DFT results

BiScAl$_2$N$_4$ [R-3m]
functional: PET-OMAD-S (machine-learned potential)
formation energy from the elements: -0.9 eV/atom

NiAl$_5$ [P4/mmm]
functional: GGA-PBEsol
remark: without LO-TO splitting
top zone-centre optical mode: 315 cm^-1

bct In, pressure: 0.5 GPa
functional: r²SCAN
ab-plane ρ × λ: 6.708 10⁻¹⁶ Ω m²
bulk resistivity × MFP, c direction: 7.642 10⁻¹⁶ Ω m²

HfTaNb$_2$N$_4$ [P-6m2]
functional: GGA-PBE
volume per atom: 11 Å³ per atom

NiAs-type ScTe [P63/mmc], +2.4% uniaxial strain along [0001], other dimensions held
functional: GGA-PBEsol
frequency of the lowest Γ-point optical mode (negative values denote imaginary frequencies): 113.7 cm^-1
basal-plane resistivity due to electron-phonon scattering at room temperature: 60.38 μΩ cm
c-axis resistivity due to electron-phonon scattering at room temperature: 41.95 μΩ cm
λ$_{ep}$: 0.404
electronic mean free path ℓ at room temperature: 3.617 nm

2H-SiC [P63mc], +3% biaxial strain in the (0001) plane
functional: GGA-PBE
volume per atom: 11 Å³ per atom
observed: unstrained SiC (P63mc): volume 10.34 Å³/atom (diffraction)

RuIrGeSi [P4mm]
functional: GGA-PBE
DOS near E$_F$ (about ±0.2 eV): 0.465 states/eV per atom
Fermi-surface average of v$_F$: 5.073 10⁵ m/s

Ca$_3$PCl$_3$ [Pm-3m], biaxially strained by +1.5% in the (001) plane
functional: GGA-PBEsol
ρ: 2.341 g cm⁻³
nearest-neighbor distance averaged over all atoms: 2.810 angstrom
minimum distance from P to its nearest neighbors: 2.802 angstrom
maximum first-shell bond length around phosphorus: 2.855 angstrom
out-of-plane strain normal to (001): -0.386 %

Ta2VNbC2 [P3m1]
functional: revPBE
volume per atom: 13 Å³ per atom

MgZnSe$_2$ [R-3m]
functional: r2SCAN+rVV10
electron effective mass m*: 0.24 m₀

rutile GeO$_2$, (001) biaxial strain, ε$_∥$ = +1%, ε$_⊥$ = 0
functional: PBE0
theoretical bandgap energy: 4.1 eV
observed: unstrained GeO2 (rutile, P42/mnm): band gap 4.68 eV

FeB-type TiSi [Pnma]
functional: GGA-PBEsol
unit cell dimension a: 6.455 angstrom
unit-cell parameter b: 3.621 angstrom
c-axis lattice parameter: 4.964 angstrom
ρ: 4.348 g cm⁻³
nearest-neighbor distance averaged over all atoms: 2.468 angstrom
observed: a = 6.55, b = 3.64, c = 4.99 Å (published cell of synthetic TiSi, on the paper's own axes), density 4.34 g/cm³ (FeB type)